With DFT-PBEsol, we obtain for Al2In (space group C2/m) a V/N of 19.7 Å^3/atom.
Calculations on rhombohedral Pb₂CdSn₂S₅ (space group R3̄m) (under biaxial strain of -0.75% in the (0001) plane) with DFT-PBEsol yield a V/N of 23.5 Å^3/atom.
Calculations on monoclinic MgCdHg₂S₄ (space group Cm) with DFT-PBEsol yield a V/N of 24.4 Å^3/atom.
Calculations on rhombohedral Ca₂OS (space group R3̄m) with DFT (LDA) yield a V/N of 17.0 Å^3/atom.
With DFT-PBEsol, we obtain for trigonal BaSr₂HfSn₂O₉ (space group P3m1) a V/N of 13.7 Å^3/atom.
Calculations on cubic Ni₃Ga (space group Pm3̄m) with DFT-PBEsol yield a V/N of 11.0 Å^3/atom.
With SevenNet-0 (machine-learned potential), we obtain for tetragonal In₂CuO₄ (space group P4/ncc) (remark: not the ground state) a V/N of 12.5 Å^3/atom. When In2CuO4 (I4/mmm) is measured, the volume is 13.51 Å³/atom (diffraction).
With DFT-PBEsol, we obtain for monoclinic Ag₂GeS₃ (space group Cc) (under biaxial strain of -0.5% in the (010) plane) a V/N of 21.4 Å^3/atom. Experiment gives unstrained Ag2GeS3 (Cmc21) a volume of 22.06 Å³/atom (diffraction).
With SG4, we obtain for monoclinic Au₂SnBi₂ (space group P2₁/m) a V/N of 25.7 Å^3/atom.
With hybrid DFT (HSE06), we obtain for cubic silver tetracyanoborate (AgBC₄N₄) (space group P4̄3m) a V/N of 19.3 Å^3/atom.
With DFT (r2SCAN), we obtain for In4GeS3 (space group I4/mmm) a V/N of 22.1 Å^3/atom.
Calculations on orthorhombic Ti₃Ta₆MoW₂ (space group Immm) with EAM (force field) yield a V/N of 17.2 Å^3/atom.
Calculations on MgHfAuZn (space group F-43m) with DFT-PBEsol yield a V/N of 17.4 Å^3/atom.
With PET-OMat-S (machine-learned potential), we obtain for orthorhombic NbMoAl (space group Imma) a V/N of 16.6 Å^3/atom.
Calculations on tetragonal BaAl₂PtSi (space group I4mm) with DFT (r2SCAN) yield a V/N of 21.1 Å^3/atom.
With DFT (r2SCAN), we obtain for tetragonal Cu₂GaAlSe₄ (space group I4̄2m) a V/N of 21.7 Å^3/atom.
Calculations on hexagonal Zr₄ZnInN₂ (space group P6̄m2) with DFT (LDA) yield a V/N of 16.1 Å^3/atom.
With hybrid DFT (HSE06), we obtain for tetragonal MgCuAs (space group P4/nmm) a V/N of 16.6 Å^3/atom. Experiment gives MgCuAs (P4/nmm) a volume of 16.31 Å³/atom (diffraction).
With AFQMC, we obtain for NaCl-type strontium oxide a V/N of 17.1 Å^3/atom. In the lab, it shows a volume of 17.01 Å³/atom (diffraction).
Calculations on rhombohedral IrGe (space group R3̄m) with AM05 yield a V/N of 16.5 Å^3/atom. As measured, IrGe (Pnma) has a volume of 15.37 Å³/atom (diffraction).
With vdW-DF-cx, we obtain for tetragonal CsRbH₂I₄ (space group I422) a V/N of 38.6 Å^3/atom.
With DFT (r2SCAN), we obtain for hexagonal MnCoGe (space group P63/mmc) (+2.4% biaxial strain in the (10-10) plane) a V/N of 13.1 Å^3/atom.
Calculations on hexagonal Zr₄C₂SSe (space group P6̄m2) with MACE-MPA-0 (machine-learned potential) yield a V/N of 16.1 Å^3/atom.
Calculations on cubic FeIr₇ (space group Fm3̄m) (at 10 GPa) with BEEF-vdW (remark: not the ground state) yield a V/N of 14.0 Å^3/atom.
Calculations on rhombohedral Al₅P₂As₂Sb (space group R3m) with GFN1-xTB (tight binding) yield a V/N of 22.1 Å^3/atom.
With DFT (LDA), we obtain for HfNb2N3 (space group P-6m2) a V/N of 10.5 Å^3/atom.
Calculations on tetragonal MgHgZn₂Se₄ (space group P4̄m2) (under biaxial strain of -4.5% in the (001) plane) with PET-OMat-S (machine-learned potential) yield a V/N of 25.1 Å^3/atom.
Calculations on orthorhombic HfTaB₄ (space group Immm) with hybrid DFT (HSE06) yield a V/N of 9.4 Å^3/atom.
With AM05, we obtain for cubic Ba₂ScFeO₆ (space group Fm3̄m) (remark: not the ground state) a V/N of 12.6 Å^3/atom.
With LDA+U, we obtain for LiNbO3-type magnesium titanate (under biaxial strain of +2% in the (101̄0) plane) a V/N of 10.2 Å^3/atom. Experimentally, unstrained MgTiO3 (R-3) has a volume of 10.25 Å³/atom (diffraction).
With rVV10, we obtain for monoclinic PS₂ (space group C2) a V/N of 23.3 Å^3/atom.
With MACE-MPA-0+D3(BJ) (machine-learned potential), we obtain for Ga2GeSe (space group I-42d) (at 4 GPa) a V/N of 22.4 Å^3/atom.